Q: What does GGA-PBE give for SnSiGe2 (R3m) (-2% biaxial strain in the (0001) plane)?
A: The volume is 25.3 Å³ per atom.

Task: estimate the GGA-PBEsol result for ScAlN2 (P3m1).
Answer: lowest optical phonon at the zone centre (negative if imaginary) 207.1 cm⁻¹ and mean electronic relative permittivity 5.936

Task: estimate the SevenNet-l3i5 (machine-learned potential) result for InGa6P2Sb5 (R3m).
Answer: bulk modulus 43 GPa

Q: What does MACE-MPA-0 (machine-learned potential) give for PdNi3SiGe3 (Pm)?
A: The lowest optical phonon at the zone centre (negative if imaginary) is 99.16 cm⁻¹.

Task: estimate the r2SCAN+rVV10 result for BiSbSe3 (C2/m).
Answer: mean electron effective mass 0.13 electron masses

Task: estimate the AM05 result for gold (Im-3m).
Answer: density of states within about 0.2 eV of the Fermi level 0.276 states/eV per atom, mean Fermi velocity 14.32 10⁵ m/s, elastic constant C11 173.3 GPa, elastic constant C12 174.3 GPa and elastic constant C44 90.47 GPa

Q: What does GGA-PBEsol give for Ba3Ti2PbO9 (Cmmm)?
A: The density is 7.007 g/cm³, the mean distance to the nearest neighbour is 2.147 Å, the lattice constant a is 5.752 Å, the lattice constant b is 17.27 Å, the lattice constant c is 4.097 Å and the mean distance from the Pb site to its 6 nearest neighbours is 2.124 Å.

Task: estimate the HSE result for Ga3PAs2 (P3m1).
Answer: calculated smallest direct gap 1.379 eV

Task: estimate the SCAN result for In2AlP2Sb (Imm2).
Answer: volume 26.5 Å³ per atom

Task: estimate the GGA-PBEsol result for TiWRu2 (P4/mmm).
Answer: volume 14.3 Å³ per atom

Task: estimate the GGA-PBEsol result for Sn3GeSi2N8 (Pm) (biaxially strained by -1.2% in the (001) plane).
Answer: volume 13.2 Å³ per atom

Task: estimate the PET-OMAD-S+D3(BJ) (machine-learned potential) result for Ag2AlGaSe4 (I-4) (remark: without LO-TO splitting).
Answer: highest zone-center phonon frequency 355 cm⁻¹

Experiment gives Ag3SbS3 (pyrargyrite, R3c) at ambient pressure a refractive index of 3.1 (at 589 nm).
Q: What does r²SCAN give for pyrargyrite (silver orthothioantimonite) (R3c) (pressurized to 2 GPa)?
A: The lowest optical phonon at the zone centre (negative if imaginary) is 15.97 cm⁻¹, the mean electronic relative permittivity is 8.773 and the long-wavelength refractive index (mean over directions) is 2.962.

Task: estimate the MACE-MPA-0 (machine-learned potential) result for Ta5Nb3C8 (R-3m).
Answer: lowest optical phonon at the zone centre (negative if imaginary) 61.34 cm⁻¹

Q: What does LDA give for CdZnSn2O6 (R3) (-1.5% [11-20] uniaxial strain)?
A: The energy relative to the unstrained cell is 1.617 meV/atom and the uniaxial stress, positive in tension is -2.861 GPa.

Experimentally, unstrained NiS (hexagonal NiAs-type, low-temperature phase, P63/mmc) has a band gap of 0.15 eV (single crystal, optical reflectivity).
Q: What does GGA-PBE give for nickel sulphide (Cmc21) (with the lattice vectors of MnS)?
A: The calculated band gap is 0.00 eV.